When hexagonal LaRu3Zn2 (P6/mmm, #191) is calculated with r2SCAN, the average volume per atom is 17.4 Å3/atom.
As measured, YH3 (P-3c1) has a volume of 9.57 Å³/atom (diffraction). When hexagonal YH3 (P6_3cm, #185) is calculated with r2SCAN, the average volume per atom is 9.6 Å3/atom.
When Ti3AlN (Pm-3m) is calculated with PBE, the shear modulus G is 43 GPa and the Young's modulus E is 118 GPa.
When orthorhombic MoI2Cl (Cmcm, #63) is calculated with r2SCAN+U, the magnetic moment per atom is 0.00 μB/atom.
When tetragonal CaH(NH2) (I4_1md, #109) is calculated with r2SCAN, the magnetic moment per atom is 0.00 μB/atom.
We ran r2SCAN+rVV10 on trigonal LiSrLaF6 (P3, #143) and found that its average volume per atom is 12.8 Å3/atom.
We ran r2SCAN+rVV10 on monoclinic Se6I2 (C2, #5) and found that its formation energy from the elements is 0.04 eV per atom.
We ran r2SCAN on Li4NiFe3O8 (C2/m) and found that its crystallographic density D_x is 4.47 g/cm³.
Measurements on KCu3S2 (C2/m) find a band gap of 1.46 eV (powder, UV-vis absorption) and a density of 4.46 g/cm³ (CsAg3S2 type, X-ray density, X-ray diffraction). When KCu3S2 (C2/m) is calculated with HSE06, the theoretical minimum vertical gap between the valence and conduction bands is 1.59 eV, the crystallographic density D_x is 4.43 g/cm³ and the signed distance to the hull of all other phases (positive above) is 45 meV/atom.
We ran r2SCAN+rVV10 on monoclinic RbCoGe2O6 (C2/c, #15) and found that its magnetic moment per atom is 0.00 μB/atom.
We ran r2SCAN on orthorhombic NaLi2Cl3 (Cmc2_1, #36) and found that its magnetic moment per atom is 0.00 μB/atom.
When cubic NaLi2Sb (Fm-3m, #225) is calculated with PBE, the crystallographic density D_x is 3.30 g/cm³, the signed distance to the hull of all other phases (positive above) is -8 meV/atom and the E_coh is 2.33 eV per atom.